Simulation summary

Q: What does GGA-PBEsol give for rhombohedral BaNiS2O8 (space group R-3)?
A: The magnetic moment per atom is 0.2 μB per atom.

Task: estimate the PBEsol+SOC result for D019 MoCo3 (+1% biaxial strain in the (0001) plane).
Answer: magnetic moment per atom 0.2 μB per atom

Q: What does GGA-PBEsol give for tetragonal Pb3NiN2O (space group P4/mmm)?
A: The magnetic moment per atom is 0.1 μB per atom.

Task: estimate the HSE06 hybrid DFT result for tetragonal CoPt4Fe3 (space group I4/mmm) (remark: not the ground state; doubtful: the cells may be in different spin or electronic states, so their differences needn't come from the stated change).
Answer: magnetic moment per atom 1.4 μB per atom

Task: estimate the GGA-PBEsol result for tetragonal CoCu4Al2 (space group I4mm).
Answer: magnetic moment per atom 0.2 μB per atom

Q: What does DFT-LDA give for tetragonal Hf3VNi4 (space group P4/mmm)?
A: The magnetic moment per atom is 0.0 μB per atom.

Q: What does DFT-LDA give for gamma-elemental iron?
A: The magnetic moment per atom is 2.3 μB per atom.
Measurements on Fe (fcc, Fm-3m) find a saturation moment per atom of 2.5 μB (film, metastable fcc, epitaxial, high-spin, lattice constant 3.65 A).

Q: What does mBEEF give for VAlO3 (space group P63/mmc) (spins up-up-down-down)?
A: The magnetic moment per atom is 0.0 μB per atom.

Q: What does GGA-PBEsol give for tetragonal Sr2FeAsO6 (space group I4/m) (spins ferromagnetic)?
A: The magnetic moment per atom is 0.5 μB per atom.

Task: estimate the r2SCAN meta-GGA result for monoclinic BaCaMn4Bi4 (space group Pm) (remark: not the ground state).
Answer: magnetic moment per atom 1.7 μB per atom

Task: estimate the GGA-PBEsol result for tetragonal MnMo7 (space group P4/mmm) (+0.8% biaxial strain in the (100) plane).
Answer: magnetic moment per atom 0.2 μB per atom

Task: estimate the DFT-LDA result for tetragonal Fe3InCd2 (space group P4/mmm).
Answer: magnetic moment per atom 1.1 μB per atom

Q: What does AM05 give for cupric molybdate-III (space group P-1)?
A: The magnetic moment per atom is 0.0 μB per atom.

Task: estimate the HSE06 hybrid DFT result for trigonal Fe2Co (space group P-3m1).
Answer: magnetic moment per atom 2.5 μB per atom

Q: What does HSE06 hybrid DFT give for orthorhombic SrCoF4 (space group Cmcm)?
A: The magnetic moment per atom is 0.5 μB per atom.

Task: estimate the optPBE-vdW result for orthorhombic CoPt3 (space group Cmmm).
Answer: magnetic moment per atom 0.7 μB per atom
Measurements on Co0.25Pt0.75 (Pm-3m) find a saturation moment per atom of 0.7 μB.